PET-OMat-S+D3(BJ) (machine-learned potential) predicts that CrSiTe₃ (R-3) (under uniaxial strain of +2.4% in the [1-100] direction) has a volume of 26.2 Å³/atom.
DFT-PBEsol predicts that Sn2Si3C3 (Pm) has a density of states within about 0.2 eV of the Fermi level of 0.192 states/eV per atom, a shear modulus (Hill average) of 57.11 GPa, a Young's modulus (Hill average) of 143.0 GPa, a Poisson's ratio (Hill average) of 0.252, a longitudinal speed of sound in a polycrystal of 5.889 km/s and a transverse speed of sound in a polycrystal of 3.389 km/s.
DFT (r2SCAN) predicts that Pb5Si3 (P-43m) has a density of states within about 0.2 eV of the Fermi level of 0.133 states/eV per atom.
DFT (r2SCAN) predicts that V2WRh (P4/mmm) (remark: doubtful) has a mean Fermi velocity of 2.479 10⁵ m/s.
vdW-DF2 predicts that TaPt3 (Fmmm) has a volume of 17.3 Å³/atom. When TaPt3 (Pmmn) is measured, the volume is 15.39 Å³/atom (diffraction).
DFT (r2SCAN) gives Cs₅AgBr₄ (I4/mmm) an electron effective mass of 0.45 m_e.
PET-OMAD-S (machine-learned potential) gives MgRh₃B (P6₃/mmc) a bulk modulus of 181 GPa.
DFT (r2SCAN) predicts that BaNbP₂O₈ (C2/m) (uniaxial [100] strain of +2.25%, laterally clamped) has a lowest optical phonon at the zone centre (negative if imaginary) of 53.94 cm⁻¹.
HISS gives CoCuAl (I4mm) (under uniaxial strain of -2.4% in the [110] direction) a calculated band gap of 0.00 eV.
GAM predicts that Ca₂LaTaO₆ (R-3) (remark: without LO-TO splitting) has a highest zone-center phonon of 716 cm-1.
vdW-DF3-opt2 gives W3Zn2CdAl6 (Fmmm) a volume of 15.2 Å³/atom.
DFT-PBEsol predicts that Y₃C (R-3c) has a volume of 23.9 Å³/atom.
MACE-MPA-0 (machine-learned potential) predicts that Sr₂CuSi (Amm2) has a bulk modulus of 32 GPa.
r2SCAN+rVV10 gives Hf₃NbNi₂ (Fmm2) a density of states within about 0.2 eV of the Fermi level of 0.871 states/eV per atom.
DFT-PBEsol gives Si5C (P3m1) a resistivity times mean free path, ρλ (along c) of 92.08 10⁻¹⁶ Ω m².
r2SCAN+D3(BJ) predicts that In2SeS (Cm) (+2% uniaxial strain along [010]) has an energy relative to the unstrained cell of 1.723 meV/atom and a uniaxial stress, positive in tension of 1.086 GPa.